Formula & Symmetry & System & Theory & Result & lab value \\
\hline
O₃PtSr & Imma, #74 & +1% biaxial strain in the (100) plane & PBEsol & V/N 12.5 Å³/atom & - \\
RbLaSe2 & R-3m & - & PBEsol & K_0 35 GPa & - \\
MoNb₃W₄ & Cm, #8 & -0.75% biaxial strain in the (001) plane & HSE06 & density of states within about 0.2 eV of the Fermi energy 0.424 states/eV per atom; total energy per atom referenced to zero strain 1.816 meV per atom; avg. in-plane stress (+ = tension) -2.570 GPa & - \\
silver thiophosphate (Ag₃PS₄) & P4̄3m, #215 & - & HSE06 & theoretical energy gap 1.15 eV & Ag3PS4 (Pmn21): optical gap = 2.43 eV (at room temperature, by diffuse reflectance) \\
Ge₃STe₂ & Cm, #8 & - & HSE06 & theoretical energy gap 0.77 eV & - \\
Al₃AsIn₄P₆ & Cm, #8 & on the lattice of In4Al3P6Sb & r2SCAN & avg. NN distance r_NN 2.452 Å; mean As-site bond distance (CN = 4) 2.568 Å & - \\
Al₃As₅B₂ & R3m, #160 & on the lattice of Ga3B2As5 & SCAN & theoretical energy gap 0.77 eV & - \\
B₂NP & P4̄m2, #115 & +2% uniaxial strain along [001] & r2SCAN & a-axis lattice constant 2.891 Å; lattice parameter c 4.219 Å; volumetric mass density 3.136 g/cc; avg. NN distance r_NN 1.744 Å; shortest B–neighbor distance in the first coordination shell 1.693 Å; longest center-to-vertex distance in the B coordination polyhedron 1.897 Å & - \\